Calculated properties

| crystal | space group | system | theory | volume [Å³ per atom] | measured |
|---|---|---|---|---|---|
| trigonal Tl₂MgSe₂ | P3̄m1 | - | r2SCAN+rVV10 | 27 | - |
| tetragonal Ta₄Re₃Si | I4/mcm | - | DFT-r2SCAN | 16 | - |
| rhombohedral Co₃MnS₈ | R3̄ | - | DFT-r2SCAN | 15 | - |
| cubic Zr₂SnN₄ | Fd3̄m | - | DFT-r2SCAN | 14 | - |
| AgHgSBr | Pmma | - | r2SCAN+D3 | 26 | volume = 26.49 Å³/atom (diffraction) |
| MgPdF6 | R-3 | - | DFT-r2SCAN | 12 | volume = 12.06 Å³/atom (diffraction) |
| Li3AlB2C2 | P3m1 | - | DFT-r2SCAN | 10 | - |
| monoclinic RbYCl₄ | P2/c | - | r2SCAN0 | 34 | - |
| rhombohedral Li₂HgO₂ | R3̄m | - | DFT-r2SCAN | 12 | - |
| orthorhombic GdAu | Cmcm | - | DFT-r2SCAN | 24 | GdAu (Pm-3m): volume = 23.19 Å³/atom (diffraction) |
| orthorhombic Rb₂K₂BaAs₂ | Pnma | - | r2SCAN+rVV10 | 41 | - |
| FePaO4 | I41md | - | r2SCAN+U | 13 | - |
| Sr2CoRuO6 | C2/m | - | DFT-r2SCAN | 12 | - |
| orthorhombic BaZrF₆ | Cmme | - | DFT-r2SCAN | 15 | volume = 15.02 Å³/atom (293 K, diffraction) |
| tetragonal Li₂FeCrO₄ | I4̄m2 | - | r2SCAN+U | 9 | - |
| orthorhombic TeSe₂ | Pbca | non-spin-polarized | r2SCAN+rVV10 | 31 | - |
| monoclinic CsCuBr₂ | C2/c | - | r2SCAN+rVV10 | 32 | - |
| tetragonal TmWIr₈ | P4/m | - | DFT-r2SCAN | 15 | - |
| trigonal LiLuO₂ | P3m1 | - | DFT-r2SCAN | 12 | - |
| 1T-HfSe₂ | P3̄m1 | - | r2SCAN+D4 | 26 | - |
| Au4P2S6 | P-1 | - | rev-vdW-DF2 | 23 | - |
| SrAlO(BO3) | Pnma | - | DFT-r2SCAN | 11 | - |
| BiMnTaO6 | P312 | - | DFT-r2SCAN | 13 | - |
| cubic LiCu₃ZrSe₄ | P4̄3m | - | DFT-r2SCAN | 22 | - |
| cubic Pd₆InPb | Fm3̄m | - | DFT-r2SCAN | 16 | - |
| monoclinic AlCrVO₇ | P2₁ | - | DFT-r2SCAN | 14 | - |
| tetragonal CrSbO₄ | I4₁md | - | r2SCAN+U | 11 | - |
| monoclinic YTaO₃(TeO₃) | P2₁/m | - | DFT-PBE | 17 | - |
| tetragonal Sc₂AlSi₂ | I4/mmm | - | DFT-PBE | 20 | - |
| RbPd4S2 | Cmmm | - | r2SCAN+rVV10 | 19 | - |
| trigonal PbMg₂I₆ | P3̄1m | - | HSE06+D3 | 36 | - |
| triclinic K₃BiO₄ | P1̄ | - | DFT-PBE | 20 | volume = 18.71 Å³/atom (diffraction) |